{"compound": "trigonal LiBaInCl₆", "space_group": "P312, #149", "system": "(112̄0)-oriented surface, 9.9 Å slab", "method": "HSE06", "conduction band minimum below the vacuum level [eV]": 3.63}
{"compound": "tetragonal Ti₂NbAl₅", "space_group": "I4/mmm, #139", "system": "(100)-oriented surface, 9.8 Å slab", "method": "PBEsol", "density of states within about 0.2 eV of the Fermi energy [states/eV per atom]": 0.654}
{"compound": "monoclinic CuZnP₂O₇", "space_group": "C2, #5", "method": "r2SCAN+D4", "calculated maximum bandgap in the neighbourhood of the Fermi energy [eV]": 2.805, "calculated energy gap between occupied and unoccupied states [eV]": 1.114}
{"compound": "NiAuIn4", "space_group": "P4/mmm", "system": "(101) surface, 7.3 Å film", "method": "HSE06", "work function φ [eV]": 4.10}
{"compound": "rhombohedral PdAu₂Zn₂", "space_group": "R3̄m, #166", "method": "HISS", "calculated energy gap [eV]": 0.00}
{"compound": "tetragonal Nb₇Au", "space_group": "P4/mmm, #123", "system": "scandium atom occupying a niobium lattice site (ScNb) (site 3 of 3), substituted fraction x = 1/28", "method": "r²SCAN", "density of states within about 0.4 eV of the Fermi energy [states/eV per atom]": 0.857}
{"compound": "hexagonal SrNi₃Si₂", "space_group": "P6₃/mmc, #194", "system": "neutral vacancy on the strontium sublattice (VSr), 36-atom simulation cell", "method": "WC", "density of states within about 0.4 eV of the Fermi energy [states/eV per atom]": 0.521}
{"compound": "Hf₃S₂SeTe₃", "system": "neutral selenium antisite on the tellurium site (SeTe) in a sheet, 36-atom supercell, referenced to the pure elements", "method": "SevenNet-0 (machine-learned potential)", "E_form [eV]": -0.90}
{"compound": "AlSiSe", "space_group": "C2/m", "method": "r2SCAN+rVV10", "K0 [GPa]": 39}
{"compound": "monoclinic Au₅Sn", "space_group": "C2/m, #12", "measured": "Au5Sn (R32): volume 17.88 Å³/atom (diffraction)", "method": "PBEsol", "mean atomic volume [Å3/atom]": 17.9}
{"compound": "tetragonal Ir₁₂Sn₃Ge", "space_group": "P4̄2m, #111", "method": "r²SCAN", "mean atomic volume [Å3/atom]": 15.4}
{"compound": "monoclinic TiNb₄", "space_group": "C2/m, #12", "system": "(100)-oriented surface, 6.7 Å slab", "method": "r2SCAN+rVV10", "density of states within about 0.2 eV of the Fermi energy [states/eV per atom]": 1.172}
{"compound": "tetragonal TiCrN", "space_group": "P4/nmm, #129", "system": "neutral vacancy on the chromium sublattice (VCr), 24-atom simulation cell", "method": "r²SCAN", "remark": "doubtful", "density of states within about 0.4 eV of the Fermi energy [states/eV per atom]": 0.406, "spin polarization around the Fermi energy [%]": -3.25, "net magnetic moment of the simulation cell (spin only) [μB]": 2.557, "maximum site-projected spin moment [μB]": 2.046}
{"compound": "Nb3N", "space_group": "Pnma", "system": "(001) surface, 8.1 Å film", "method": "HISS+SOC", "remark": "doubtful: it includes the strain energy of another functional's geometry", "surface energy [J m⁻²]": 3.01}
{"compound": "monoclinic SnZnO₂", "space_group": "Pm, #6", "system": "(010)-oriented surface, 15.3 Å slab", "method": "PBEsol", "conduction band minimum below the vacuum level [eV]": 3.31}
{"compound": "CoPt3", "space_group": "Pm-3m", "system": "Na substituting for Pt, 1 in 24", "method": "r²SCAN", "substitutional energy [eV]": 0.98}
{"compound": "Ir7NiSn3Ge", "space_group": "Cm", "method": "r²SCAN", "density [g/cm3]": 16.43, "average nearest-neighbour interatomic distance [Å]": 2.628, "a [Å]": 12.24, "b-axis lattice constant [Å]": 4.019, "lattice parameter c [Å]": 8.608, "conventional-cell β [degrees]": 118.9}
{"compound": "Sc3TeSe", "space_group": "P21/m", "method": "PBEsol", "density of states within about 0.2 eV of the Fermi energy [states/eV per atom]": 0.941}
{"compound": "monoclinic TaSe₃", "space_group": "P2₁/m, #11", "method": "r2SCAN+D3(BJ)", "mean atomic volume [Å3/atom]": 21.8}
{"compound": "orthorhombic CaPtAs", "space_group": "Pmc2₁, #26", "system": "(110)-oriented surface, 7.8 Å slab", "method": "HISS", "conduction band minimum below the vacuum level [eV]": 3.24}
{"compound": "orthorhombic RbInPo", "space_group": "Cmcm, #63", "method": "r²SCAN", "calculated energy gap [eV]": 0.00}
{"compound": "hexagonal W₂MoSe₂Te₄", "space_group": "P6̄m2, #187", "method": "r2SCAN0", "calculated maximum bandgap in the neighbourhood of the Fermi energy [eV]": 0.797, "calculated energy gap between occupied and unoccupied states [eV]": 0.797}
{"compound": "rhombohedral Cu₄Al₃", "space_group": "R3̄, #148", "system": "neutral aluminum antisite on the copper site (AlCu) (next to 6 Al and 8 Cu), 28-atom simulation cell", "method": "HSE06", "density of states within about 0.4 eV of the Fermi energy [states/eV per atom]": 0.207}
{"compound": "tetragonal MgNbZn₂", "space_group": "P4/mmm, #123", "system": "(110)-oriented surface, 6.2 Å slab", "method": "r²SCAN", "remark": "doubtful", "density of states within about 0.2 eV of the Fermi energy [states/eV per atom]": 0.640}
{"compound": "orthorhombic TiAlO₃", "space_group": "Pnma, #62", "method": "SCAN+rVV10", "remark": "doubtful: it includes the strain energy of another functional's geometry", "formation enthalpy [eV per atom]": -3.27}
{"compound": "In₄P₃Sb", "system": "(112̄0)-cut slab, ~11 Å thick ({110} of the parent cubic lattice), outermost Sb replaced by Bi", "method": "HSE12s", "ionization potential [eV]": 5.07}
{"compound": "tetragonal Pt₂Ni", "space_group": "I4/mmm, #139", "system": "(100)-oriented surface, 5.4 Å slab", "method": "r²SCAN", "average nearest-neighbour interatomic distance [Å]": 2.471, "film thickness measured between the outermost atomic centers [Å]": 4.528, "shortest interatomic distance [Å]": 2.292}
{"compound": "Ti2Ni2GeSi", "space_group": "R3m", "method": "DD-r2SCANH", "calculated maximum bandgap in the neighbourhood of the Fermi energy [eV]": 0.962, "calculated energy gap between occupied and unoccupied states [eV]": 0.962}
{"compound": "TiPt6In", "space_group": "P4/mmm", "system": "neutral In vacancy, 32-atom cell", "method": "PBEsol", "density of states within about 0.4 eV of the Fermi energy [states/eV per atom]": 0.601}
{"compound": "orthorhombic Ca₂MgWN₄", "space_group": "Pmn2₁, #31", "method": "HSE06", "calculated smallest valence-to-conduction band gap at the same k-point [eV]": 3.856}
{"compound": "cubic Ca₆Mg₂O", "space_group": "Fm3̄m, #225", "method": "mBEEF", "density of states within about 0.2 eV of the Fermi energy [states/eV per atom]": 0.627}
{"compound": "monoclinic MgCd₂ZnTe₄", "space_group": "Pm, #6", "system": "aluminum atom occupying a zinc lattice site (AlZn), substituted fraction x = 1/4", "method": "B3LYP", "remark": "doubtful", "net magnetic moment of the simulation cell (spin only) [μB]": 0.000, "maximum site-projected spin moment [μB]": 0.000}